Computed values

We ran optB88-vdW on ZrMoS4 in #10 and found that its volume per atom is 19.8 Å³/atom.
When In2O in #224 (at 2 GPa) is calculated with LDA, the volume per atom is 19.7 Å³/atom.
When InAlTe2 in #166 is calculated with SevenNet-l3i5 (machine-learned potential), the volume per atom is 29.3 Å³/atom.
We ran r2SCAN on Mn3TeO6 in #148 (remark: not the ground state) and found that its volume per atom is 12.1 Å³/atom. In the lab, Mn3TeO6 (R-3) shows a volume of 12.11 Å³/atom (293 K, diffraction).
We ran LDA on Sn7Ge in P-43m and found that its volume per atom is 32.7 Å³/atom.
We ran PBE on beta-Ag2Te and found that its volume per atom is 23.4 Å³/atom. When it is measured, the volume is 22.58 Å³/atom (295 K, diffraction).
We ran GFN1-xTB (tight binding) on In2Ga3AlN6 in #8 (+1.5% biaxial strain in the (100) plane) and found that its volume per atom is 14.4 Å³/atom.
When Ba2RuNbO6 in #123 (+2% uniaxial strain along [110]) is calculated with CHGNet 0.3.0 (machine-learned potential), the volume per atom is 14.1 Å³/atom.